Computed values

Within DFT-LDA, hexagonal cobalt monophosphide [P-6m2] is found to have a density of states within about 0.2 eV of the Fermi energy of 0.707 states/eV per atom, a mean Fermi velocity ⟨v$_{F}$⟩ of 3.994 10⁵ m/s and an energy difference ΔE with respect to the Pnma phase of 266.2 meV atom⁻¹.
orthorhombic Mo$_{2}$RuCuAl$_{8}$ [Pmm2] ((001) plane strained biaxially by -1%) was studied in DFT (r2SCAN), where its density of states within about 0.4 eV of the Fermi energy equals 0.433 states/eV per atom, its E$_{strain}$ equals 3.654 meV atom⁻¹ and its average in-plane normal stress (+ tensile, − compressive) equals -3.404 GPa.
A 2D sheet of platinum ditelluride was studied in DFT (r2SCAN), where its average two-dimensional elastic modulus E$_{2D}$ equals 69.13 N/m.
tetragonal MnFe$_{6}$Pt [P4/mmm] was studied in DFT (PBE), where its magnetization M equals 2.1 μB/atom.
Within PET-OMAD-S (machine-learned potential), rhombohedral carborundum [R-3m] is found to have a softest optical mode frequency at q = 0 (negative if unstable) of 163.2 cm^-1.
Within DFT (PBE), monoclinic PtPdNi$_{2}$Ge$_{4}$ [Pm] ((001) plane strained biaxially by -1.2%) is found to have a density of states within about 0.2 eV of the Fermi energy of 0.282 states/eV per atom.
Within PBE+D3(BJ), Al4PAs3 [I-42m] is found to have a volume per atom of 22 Å³/atom.
Al3GaN4 [P3m1] (at 4.5 GPa) was studied in CHGNet 0.3.0 (machine-learned potential), where its volume per atom equals 11 Å³/atom.
Within DFT-LDA, tetragonal TaSbO$_{5}$ [I4mm] is found to have an electron effective mass m* of 0.91 mₑ.
trigonal Sn$_{2}$ZnSe$_{3}$ [P-3m1] was studied in PET-OMAD-S (machine-learned potential), where its bulk modulus B$_{0}$ equals 58 GPa.
Within DFT (PBEsol), orthorhombic ordered Ta$_{1.5}$Nb$_{1.5}$Ga [Pmm2] (-2% axial strain in the [100] direction) is found to have a volume per atom of 17 Å³/atom.
Within PW91, In3NAs2 [Imm2] is found to have a volume per atom of 24 Å³/atom.
tetragonal YNi$_{2}$Si$_{2}$ [I4/mmm] (under an applied pressure of 8 GPa) was studied in DFT (PBEsol), where its lattice constant a equals 3.857 Å, its unit-cell edge length c equals 9.319 Å, its crystallographic density D$_{x}$ equals 6.286 g/cm3, its mean distance to the closest neighbouring atom equals 2.392 Å, its smallest first-neighbour distance of silicon equals 2.248 Å and its longest Si bond length in the first coordination shell equals 2.351 Å. Experiment gives YNi2Si2 (I4/mmm) at ambient pressure a = 3.955, c = 9.568 Å (powder, X-ray diffraction).
Within DFT (PBE), tetragonal Pb$_{2}$ZrSnO$_{6}$ [P4/mmm] is found to have a softest optical mode frequency at q = 0 (negative if unstable) of -126.0 cm^-1.
antifluorite Mg2Sn [Fm-3m] (at 6 GPa) was studied in DFT (PBEsol), where its volume per atom equals 23 Å³/atom. Measurements on Mg2Sn (Fm-3m) at ambient pressure find a volume of 25.80 Å³/atom (diffraction).
cubic InAgO [F-43m] was studied in DFT (PBE), where its volume per atom equals 17 Å³/atom.
smithsonite (zinc(II) carbonate) was studied in DFT (PBE), where its m$_{h}$* (harmonic average over directions) equals 1.750 mₑ.
Within PET-OMat-S (machine-learned potential), In2B3Sb5 [R3m] is found to have a ΔH$_{f}$ of 0.4 eV/atom.
Within DFT (PBEsol), anatase-type tin(IV) oxide [I4$_{1}$/amd] is found to have a m$_{h}$* (harmonic average over directions) of 3.398 mₑ.
Within DFT (PBEsol), trigonal In$_{2}$AuCl$_{3}$ [P-3m1] (under an applied pressure of 3 GPa) is found to have a crystallographic density D$_{x}$ of 6.065 g/cm3, a mean distance to the closest neighbouring atom of 2.856 Å, a smallest first-neighbour distance of indium of 2.988 Å, a longest In bond length in the first coordination shell of 3.025 Å and a ΔV/V$_{0}$ of -7.038 %.
Within MACE-MPA-0 (machine-learned potential), monoclinic ScCu$_{3}$In$_{2}$O$_{6}$ [C2/m] (-0.75% axial strain in the [100] direction) is found to have a volume per atom of 14 Å³/atom.
Within PBE+D3(BJ), NbW3Se8 [Imm2] (-3% uniaxial strain along [001]) is found to have a volume per atom of 20 Å³/atom.
hcp palladium [P6$_{3}$/mmc] was studied in GFN1-xTB (tight binding) (remark: without LO-TO splitting), where its top zone-centre optical mode equals 182 cm^-1.
Within TPSS, orthorhombic NaLiTa$_{2}$O$_{6}$ [Cmmm] is found to have a ΔH$_{f}$ of -2.6 eV/atom.